{"formula": "In4C3", "sg": "R-3m", "xc": "SevenNet-0 (machine-learned potential)", "ΔHf [eV per atom]": 0.91}
{"formula": "tetragonal Ni2HfSi2", "sg": "I4/mmm", "case": "under biaxial strain of +1.6% in the (001) plane", "xc": "PBE+SOC", "D(E) averaged from about 0.2 eV below to about 0.2 eV above EF [states/eV per atom]": 0.506}
{"formula": "rhombohedral ScNaPBr", "sg": "R3m", "xc": "PBE", "remark": "doubtful", "harmonic mean of the directional hole effective masses [m0]": 1.822}
{"formula": "tetragonal CaH2", "sg": "P42/mnm", "xc": "PBEsol", "theoretical min. direct gap [eV]": 2.546}
{"formula": "D022 Al3Ta", "sg": "I4/mmm", "xc": "PBE", "V/N [Å³ per atom]": 15.9, "lab value": "volume = 15.75 Å³/atom (293 K, diffraction)"}
{"formula": "hexagonal Si3P4", "sg": "P63/m", "case": "under an applied pressure of 3 GPa", "xc": "PBE", "V/N [Å³ per atom]": 21.1}
{"formula": "trigonal SnLi2N2", "sg": "P-3m1", "case": "[0001]–[1-100] shear strain: +3.38%", "xc": "LDA", "theoretical min. direct gap [eV]": 2.280}
{"formula": "cubic NiK2F6", "sg": "Fm-3m", "case": "fixed Rb2NiF6 cell", "xc": "PBE", "lowest optical-branch frequency at the BZ center (negative for an imaginary mode) [cm⁻¹]": -37.25, "average electronic part of the relative permittivity": 2.144, "zero-frequency electronic refractive index (directional average)": 1.464, "birefringence n∥ − n⊥ relative to the optic axis": 0.000}
{"formula": "LiSbSe2", "case": "sheet, +2% biaxial strain in its plane", "xc": "PBEsol", "remark": "without LO-TO splitting", "ω_max(Γ) [cm⁻¹]": 288}
{"formula": "tetragonal ScPO4", "sg": "I-4", "xc": "LDA", "V/N [Å³ per atom]": 21.2, "lab value": "ScPO4 (I41/amd): volume = 10.50 Å³/atom (diffraction)"}
{"formula": "monoclinic SnGaInO5", "sg": "P2/m", "case": "under biaxial strain of -4.5% in the (001) plane", "xc": "PBE", "strain energy Es [meV/atom]": 42.81, "average in-plane stress (tensile positive) [GPa]": -11.40}
{"formula": "tetragonal Zn2Sn3MgO6", "sg": "P4mm", "xc": "r2SCAN+rVV10", "D(E) averaged from about 0.4 eV below to about 0.4 eV above EF [states/eV per atom]": 0.125}
{"formula": "tetragonal ordered Rb0.5Na0.5PbF3", "sg": "P4/mmm", "xc": "SevenNet-l3i5 (machine-learned potential)", "remark": "doubtful: it relaxed to a cell whose proportions differ from the given one's by over 8%; without LO-TO splitting", "ω_max(Γ) [cm⁻¹]": 417}
{"formula": "tetragonal ordered Sn0.5Si0.5C", "sg": "P-4m2", "case": "under biaxial strain of -1.5% in the (110) plane", "xc": "PBE+D3", "remark": "doubtful", "V/N [Å³ per atom]": 12.8}
{"formula": "monoclinic NbYO4", "sg": "P2/c", "case": "under biaxial strain of -2% in the (010) plane", "xc": "RPBE", "V/N [Å³ per atom]": 12.6, "lab value": "unstrained NbYO4 (C2/c): volume = 12.22 Å³/atom (diffraction)"}
{"formula": "trigonal ordered Mg2Ge0.5Si0.5O4", "sg": "P3m1", "case": "under biaxial strain of +1.5% in the (0001) plane", "xc": "MACE-MPA-0 (machine-learned potential)", "V/N [Å³ per atom]": 11.4}